Computed values

Q: What does r2SCAN+U give for Rh₂AlFeO₆ (P6̄m2)?
A: The volume is 10 Å³ per atom.

Task: estimate the r2SCAN+rVV10 result for molybdenum tribromide (P6̄2m).
Answer: volume 29 Å³ per atom
Measurements on MoBr3 (Pmmn) find a volume of 28.53 Å³/atom (diffraction).

Task: estimate the r²SCAN result for K3Zn2F7 (I4/mmm).
Answer: volume 14 Å³ per atom
Experiment gives it a volume of 14.60 Å³/atom (diffraction).

Q: What does r²SCAN give for FeMn₂As (Cmcm)?
A: The volume is 14 Å³ per atom.

Q: What does r²SCAN give for Cs₃AsF₆ (C2/m)?
A: The volume is 23 Å³ per atom.

Q: What does r²SCAN give for HgCu₂CaSr₄ (I4/mcm)?
A: The volume is 33 Å³ per atom.

Q: What does r²SCAN give for Pd7Sb (Fm-3m)?
A: The volume is 16 Å³ per atom.

Task: estimate the r2SCAN+U result for FeLi₂F₄ (I4/mmm).
Answer: volume 10 Å³ per atom

Q: What does r²SCAN give for AgSbI₂F₆ (P2/m)?
A: The volume is 23 Å³ per atom.

Q: What does r2SCAN+U give for manganese trichloride (C2/c)?
A: The volume is 22 Å³ per atom.

Q: What does HSE give for Mg₆Y₂S₉ (C2/m)?
A: The volume is 20 Å³ per atom.

Task: estimate the r2SCAN+rVV10 result for TaLiOF₄ (C2/m).
Answer: volume 13 Å³ per atom

Q: What does r²SCAN give for molybdenum dinitride (P6₃/mmc)?
A: The volume is 9 Å³ per atom.

Q: What does r2SCAN+U give for Al₇CrO₁₄H₄ (P1)?
A: The volume is 8 Å³ per atom.

Task: estimate the r2SCAN+rVV10 result for AgCs₃Te (P3m1).
Answer: volume 53 Å³ per atom

Task: estimate the HSE result for La3AgGeS7 (P63).
Answer: volume 23 Å³ per atom